Simulation summary

With r2SCAN, we obtain for WTaCSi (space group Pmm2) a mean atomic volume of 14 Å³ per atom.

With GW (G0W0 from PBE), we obtain for Na<sub>3</sub>OCl (space group No. 221) a computed electronic band gap of 4.2 eV.

Calculations on GaAl2P3 (space group I-4m2) with PET-OMAD-S (machine-learned potential) yield an elastic modulus C<sub>44</sub> of 56.42 GPa, a ν (Hill average) of 0.274, an empirical Vickers hardness estimate of 6.543 GPa, a polycrystalline longitudinal sound velocity of 6.872 km s⁻¹, a polycrystalline transverse sound velocity of 3.835 km s⁻¹ and a Debye temperature (elastic) of 465.6 K.

Calculations on BaAlGeH (space group No. 156) (-1% biaxial strain parallel to (0001)) with PBEsol yield an elastic modulus C<sub>33</sub> of 66.57 GPa, an elastic modulus C<sub>44</sub> of 43.88 GPa, an E<sub>strained</sub> − E<sub>unstrained</sub> of 1.915 meV/atom, an average in-plane normal stress (+ tensile, − compressive) of -1.416 GPa, a ν (Hill average) of 0.201 and a polycrystalline longitudinal sound velocity of 4.746 km s⁻¹.

Calculations on rock salt NaF with PET-MAD-S 1.6+D3(BJ) (machine-learned potential) yield a directionally averaged lattice thermal conductivity κ<sub>L</sub> at room temperature of 24.22 W m⁻¹ K⁻¹ and an average κ<sub>L</sub> at room temperature (isotopically pure) of 24.22 W m⁻¹ K⁻¹. Experimentally, NaF (Fm-3m) has a thermal conductivity of 10.5 W/(m K) (polycrystal, 273 K, pressed at 8000 atm).

With r2SCAN, we obtain for TaWC (space group P3m1) (on the lattice of TaNbC) a density of states within about 0.2 eV of the Fermi energy of 0.355 states/eV per atom, a mean Fermi velocity ⟨v<sub>F</sub>⟩ of 6.627 10⁵ m/s, an unscreened plasma energy averaged over polarisation directions of 5.667 eV, an in-plane Drude plasma frequency of 5.490 eV, a c-axis unscreened plasma energy of 6.003 eV and a product of resistivity and electron mean free path, averaged over directions of 11.06 10⁻¹⁶ Ω m².

Calculations on cubic Li<sub>3</sub>Bi (space group No. 225) with PBE yield a computed electronic band gap of 0.4 eV. When it is measured, the band gap is 0.7 eV (thermal gap).

Calculations on rock salt SrSe (space group No. 225) (-0.8% strain applied along the [110] axis) with LDA yield a m<sub>h</sub>* (harmonic average over directions) of 0.381 m0, an E<sub>strained</sub> − E<sub>unstrained</sub> of 0.409 meV/atom and a σ (uniaxial, tension positive) of -0.566 GPa.

Calculations on hcp Mg (+1% biaxial strain parallel to (0001)) with PBE+D3 (remark: without LO-TO splitting) yield a highest-frequency Γ mode without LO–TO splitting of 260 cm⁻¹. Experiment gives unstrained Mg (hcp, P63/mmc) a highest zone-centre phonon of 7.23 THz (290 K, Γ3+ mode, from force-constant fit to measured phonon data).

With PBEsol, we obtain for wurtzite ZnO (space group No. 186) (-0.8% biaxial strain parallel to (0001)) a lowest optical phonon frequency at Γ (imaginary shown as negative) of 92.24 cm⁻¹, a directionally averaged lattice thermal conductivity κ<sub>L</sub> at room temperature of 48.17 W m⁻¹ K⁻¹, a lattice thermal conductivity perpendicular to the c axis at room temperature of 44.97 W m⁻¹ K⁻¹, a c-axis lattice thermal conductivity at room temperature of 54.55 W m⁻¹ K⁻¹ and an average κ<sub>L</sub> at room temperature (isotopically pure) of 53.69 W m⁻¹ K⁻¹. In the lab, unstrained ZnO (P63mc) shows a thermal conductivity of 60 W/(m K) (ceramic, 298 K, 0.5% porosity) and a thermal conductivity of 54 W/(m K) (single crystal, along c, 300 K). In the lab, unstrained ZnO (wurtzite, P63mc) shows a thermal conductivity of 60 W/(m K) (in the basal plane).

With PET-OMAD-S (machine-learned potential), we obtain for B1 YS (external pressure of 1.5 GPa) a Voigt–Reuss–Hill shear modulus of 42.42 GPa, a Young's modulus (Voigt–Reuss–Hill average) of 112.0 GPa, an elastic modulus C<sub>11</sub> of 263.3 GPa, an elastic modulus C<sub>12</sub> of 23.87 GPa, an elastic modulus C<sub>44</sub> of 17.44 GPa and a ν (Hill average) of 0.320. In experiments on YS (Fm-3m) at ambient pressure, the shear modulus is 48.88 GPa (single crystal, isotropic average of ultrasonic single-crystal elastic constants), the Young's modulus is 125.5 GPa (single crystal, isotropic average of ultrasonic single-crystal elastic constants), the C11 is 250 GPa, the C12 is 20 GPa and the C44 is 30 GPa. In experiments on YS (NaCl type, Fm-3m) at ambient pressure, the Poisson's ratio is 0.284 (polycrystal).

Calculations on antifluorite Na<sub>2</sub>Se (external pressure of 1 GPa) with LDA (remark: doubtful) yield a m<sub>h</sub>* (harmonic average over directions) of 0.694 m0.